DFT results

## CuAu-ordered Ga2PAs [P-4m2], S substituting for P, 1 in 8
PBEsol results
a-axis length: 3.940 Å
lattice parameter c: 5.555 Å
average distance from the dopant site to its 4 nearest neighbors: 2.462 Å
per-atom volume change ΔV/V_0: 1.002 %

## tetragonal Si4C3Ge [I-42m, no. 121]
PBE results
a-axis length: 4.695 Å
lattice parameter c: 9.257 Å

## zirconium tin selenide ZrSnSe4, freestanding sheet
PBE results
a-axis length: 3.795 Å
cell parameter along the b axis: 6.775 Å
average nearest-neighbor distance: 2.715 Å
thickness between the outermost atoms: 3.203 Å
avg. distance from Zr to its 6 NNs: 2.720 Å

## monoclinic Ge4S2SeTe [Pm, no. 6], substitutional nitrogen impurity at the sulfur site (N_S) (site 2 of 2), 12.5% N doping
r2SCAN+rVV10 results
a-axis length: 4.535 Å
cell parameter along the b axis: 3.732 Å
lattice parameter c: 10.99 Å
average distance from the dopant site to its 3 nearest neighbors: 1.922 Å
per-atom volume change ΔV/V_0: -2.176 %

## trigonal yttrium indium aluminum nitride YInAlN3 [P3m1, no. 156], substitutional silicon impurity at the nitrogen site (Si_N) (next to 3 Al and 3 Y), on 1 of 12 sublattice sites
PBE results
a-axis length: 3.415 Å
lattice parameter c: 7.945 Å
average distance from the dopant site to its 6 nearest neighbors: 2.634 Å
per-atom volume change ΔV/V_0: 10.63 %

## rhombohedral yttrium scandium oxide YSc3O6 [R3, no. 146], substitutional tin impurity at the scandium site (Sn_Sc) (site 1 of 3), on 1 of 12 sublattice sites
PBEsol results
a-axis length: 5.515 Å
lattice parameter c: 14.52 Å
average distance from the dopant site to its 6 nearest neighbors: 2.208 Å
per-atom volume change ΔV/V_0: 1.800 %

## stannite Cu2ZnGeSe4 [I-42m], Hg substituting for Cu, 1 in 8
PBE results
a-axis length: 5.730 Å
lattice parameter c: 11.40 Å
average distance from the dopant site to its 4 nearest neighbors: 2.669 Å
per-atom volume change ΔV/V_0: 3.172 %

## alpha-CaF2
PBE results
a-axis length: 5.515 Å
lab value: a = 5.45 Å

## tetragonal FeCo2Zn intermetallic [P4/mmm, no. 123]
PBE results
a-axis length: 2.854 Å
lattice parameter c: 5.732 Å
mass density: 8.504 g/cm3
average nearest-neighbor distance: 2.453 Å
smallest interatomic separation: 2.430 Å

## ZrTaCN [R3m]
PBE results
a-axis length: 3.208 Å
lattice parameter c: 15.83 Å

## ilmenite-type NaNbO3
PBE results
a-axis length: 5.384 Å
lattice parameter c: 15.88 Å
mass density: 4.096 g/cm3
average nearest-neighbor distance: 1.997 Å
avg. distance from Nb to its 3 NNs: 1.899 Å
lab value: a = 5.343, c = 15.649 Å (time-of-flight powder neutron diffraction); NaNbO3 (orthorhombic, Pbcm): density = 4.55 g/cm³

## cubic Ge3N4 [I-43d, no. 220], substitutional gallium impurity at the germanium site (Ga_Ge), on 1 of 12 sublattice sites
PBE results
a-axis length: 6.894 Å
average distance from the dopant site to its 4 nearest neighbors: 1.927 Å
per-atom volume change ΔV/V_0: 0.897 %